When MgSc2Cd in Fm-3m (on the lattice of MgSc2In) is calculated with MS-PBEl, the DOS within ~0.2 eV of EF is 0.981 states/eV per atom and the average vF is 2.548 10⁵ m/s.
We ran r2SCAN+SOC on ZrIrIn5 in P4/mmm and found that its DOS within ~0.2 eV of EF is 0.421 states/eV per atom.
Experimentally, Ga (Cmcm) has a volume of 18.68 Å³/atom (257 K, diffraction). We ran DFT-LDA on orthorhombic Ga in Cmcm and found that its mean atomic volume is 17.5 Å^3/atom.
We ran r2SCAN meta-GGA on tetragonal YZr2Rh3 in P4/mmm and found that its electrical resistivity at 300 K is 35.1 micro-ohm cm.